crystal; symmetry; case; functional; remark; result; measured
orthorhombic Bi₂Zr₃Sb; Cmcm; uniaxially strained by -4.5% along [010]; r²SCAN+SOC; -; electronic DOS in a window of about ±0.4 eV centered on the Fermi energy 0.593 states/eV per atom; -
Ta4FeP; P4/mcc; -1.2% biaxial strain in the (001) plane; SevenNet-l3i5 (machine-learned potential); -; volume 15.8 Å3/atom; -
orthorhombic Ni₄Rh₃PdAs₂P₂; Amm2; -; hybrid DFT (HSE06); -; electronic DOS in a window of about ±0.4 eV centered on the Fermi energy 0.255 states/eV per atom; -
tetragonal CoPtFe₃Mn₃; P4mm; +1.5% isotropic strain within the (001) plane; PBEsol+DMFT; -; "maximum long-time d-shell magnetic moment in the paramagnetic phase 1.395 Bohr magnetons; largest instantaneous d-electron local moment 2.362 Bohr magnetons; quasiparticle mass renormalization 2.721"; -
triclinic Cu₂AgAlNi₁₂; P-1; -1.5% isotropic strain within the (010) plane; EAM (force field); -; volume 11.6 Å3/atom; -
monoclinic BiBr₃; P2₁/c; uniaxially strained by -0.5% along [010]; vdW-DF2; -; "total energy per atom referenced to zero strain 0.052 meV atom⁻¹; uniaxial stress (tension positive) -0.097 GPa"; -
Ba2FePbO6; Fm-3m; at 9 GPa; hybrid DFT (HSE06); not the ground state; calculated VBM–CBM gap 0.00 eV; -
orthorhombic BiAuNa₂; Cmcm; -; DFT (r2SCAN); -; E_f -0.46 eV/atom; -
Ga5Al3Se5S3; P3m1; -; GLLB-SC; doubtful; electron effective mass 0.69 m_0; -
cubic GaCoRuNb; F-43m; fixed NbRuCoAl cell; DFT (LDA); -; magnetic moment 0.17 μB/atom; -
tetragonal Cu₅Cr; P4/mmm; -; MACE-MPA-0 (machine-learned potential); "not the ground state; without LO-TO splitting"; highest-frequency Γ mode without LO–TO splitting 224 cm⁻¹; -
Ta2MoO8; Cmm2; -; DFT-PBEsol; doubtful: two programs disagree under PBEsol; "reflectance at 589 nm 25.43 %; index of refraction at 589 nm 3.033; extinction coefficient at 193 nm 1.150"; -
monoclinic InAuGeSe₂S₂; C2; uniaxial ε_[100] = +1.6%, ε⊥ = 0; DFT-PBEsol; -; electron effective mass 0.10 m_0; -
cubic TaYMgBaO₆; F-43m; -; hybrid DFT (HSE06); -; calculated VBM–CBM gap 4.55 eV; -
orthorhombic CdRh₂Nd; Pmma; -; DFT (r2SCAN); without LO-TO splitting; highest-frequency Γ mode without LO–TO splitting 222 cm⁻¹; -
Ga4P3F3; Cm; -; DFT-PBEsol; -; volume 17.0 Å3/atom; -
FePd4Ni4; I4/mmm; -; PBEsol+DMFT; -; "maximum long-time d-shell magnetic moment in the paramagnetic phase 2.872 Bohr magnetons; largest instantaneous d-electron local moment 3.001 Bohr magnetons"; -
trigonal Bi₂MgO₆; P-31m; -; rSCAN; -; volume 12.8 Å3/atom; -
8H-SiC; -; -0.8% isotropic strain within the (11-20) plane; WC; -; calculated VBM–CBM gap 1.60 eV; unstrained SiC (8H, P63mc): band gap = 2.86 eV (indirect, exciton gap)
hexagonal Fe₃C; P6₃22; -0.75% isotropic strain within the (0001) plane; DFT-PBEsol; -; volume 9.6 Å3/atom; unstrained Fe3C (Pnma): volume = 9.67 Å³/atom (120 K, diffraction)
orthorhombic BTe; Fmm2; -; mTASK; -; median photon energy hν for optical transitions 5.971 eV; -
rhombohedral AgNiSrSi; R3m; -; DFT (r2SCAN); -; "electronic DOS in a window of about ±0.2 eV centered on the Fermi energy 0.445 states/eV per atom; average vF 5.881 10⁵ m/s"; -
rhombohedral SnHgPb₂S₄; R-3m; -; PET-OMAD-S (machine-learned potential); -; E_f -0.40 eV/atom; -
rhombohedral In₂CdSiO₆; R3; uniaxially strained by +3% along [0001]; DFT-PBEsol; doubtful; hole effective mass (harmonic mean over directions) 2.251 m_0; -